With r2SCAN+D4, we obtain for rhombohedral Sc<sub>2</sub>GeSe<sub>4</sub> in R-3m a calculated band gap E<sub>g</sub> of 1.40 eV.
Calculations on CuAu-ordered Ga<sub>2</sub>AsP with G0W0 with spin-orbit coupling yield a calculated band gap E<sub>g</sub> of 1.97 eV. When Ga2AsP (alloy, F-43m) is measured, the band gap is 2.0 eV (300 K).
Calculations on orthorhombic SnZrO<sub>4</sub> in Pmmm with HSE06 yield a calculated band gap E<sub>g</sub> of 3.74 eV.
With r2SCAN, we obtain for KNaZnIn2O5 in P3m1 a calculated band gap E<sub>g</sub> of 1.93 eV.